Computed values

Crystal  Space group  Case  Method  Remark  Result  lab value
La2Pd5Ge2  P4/mmm  (001) surface  DFT (r2SCAN)  -  WF 2.58 eV  -
cubic molybdenum dinitride (MoN₂)  Fd-3m, No. 227  -  DFT (r2SCAN)  -  shear modulus 25 GPa; E-modulus 71 GPa  -
triclinic Ca₇HgO₁₆  P1, No. 1  -  r2SCAN0  -  crystallographic density Dx 4.10 g cm⁻³; ΔE vs. competing phases 99 meV atom⁻¹  -
trigonal ZrPt₇Ba₈Te₈O₄₈  P312, No. 149  (0001) facet  DFT (r2SCAN)  may be polar  E_surf 1.76 J/m^2  -
BaPd5As2  Immm  (100) surface  RPBE  -  WF 3.72 eV  -
Y4Ni3Ge  Pmm2  -  DFT (r2SCAN)  -  V/N 20.9 A^3/atom  -
La3BiO6  R-3  -  DFT (r2SCAN)  -  self-trapped electron level depth 2.67 eV; electron self-trapping energy 1.13 eV; electron self-trapping energy at a metal or metalloid site 1.13 eV  -
tetragonal Co₄Cr  I4/m, No. 87  (2 3 1) facet  DFT (r2SCAN)  -  E_surf 2.38 J/m^2  -
tetragonal ordered Sn₀.₅Ge₀.₅O₂  P-42₁m, No. 113  (3 0 2) facet  r2SCAN+rVV10  -  E_surf 1.47 J/m^2  -
CdCN2  R-3m  -  RPA on RPBE's orbitals, for r2SCAN's lowest face  -  surface energy γ (RPA) 0.47 J/m^2  -
trigonal Hf₁₆F  P-3m1, No. 164  no spin  DFT (r2SCAN)  -  V/N 21.4 A^3/atom  -
hexagonal lanthanum oxysulphide  P-3m1, No. 164  -  hybrid DFT (HSE06)  -  theoretical Eg^dir 4.42 eV; theoretical band gap including spin-orbit coupling 4.03 eV; crystallographic density Dx 5.77 g cm⁻³; ΔE vs. competing phases -117 meV atom⁻¹  density = 5730 kg/m³
zabuyelite (dilithium carbonate)  C2/c, No. 15  -  hybrid DFT (HSE06)  -  theoretical Eg^dir 7.43 eV; crystallographic density Dx 2.09 g cm⁻³; ΔE vs. competing phases -235 meV atom⁻¹  optical gap = 7.5 eV (roughly, between 7.1 and 7.6 eV by the onset's assumed shape, at 295 K, by reflection electron energy loss spectroscopy), density = 2.11 g/cm³ (monoclinic)
CaV3O6  Immm  (110) surface  learned potential, on a structure that it relaxed and DFT didn't  -  E_ads(H) from an ML potential on its own relaxed geometry without DFT relaxation 0.00 eV  -
orthorhombic Sn₂Pd₃Sb  Cmcm, No. 63  -  RPBE  on (310)  double-layer capacitance (RPBE) 17.3 μF/cm²; E_pzc from RPBE -0.47 V  -
rhombohedral ordered Ga₀.₅Al₁.₅O₃  R-3, No. 148  -  a fit to the RPA's screening (on r2SCAN's bands)  -  range-separation parameter of the model dielectric function 1.50 Å⁻¹  -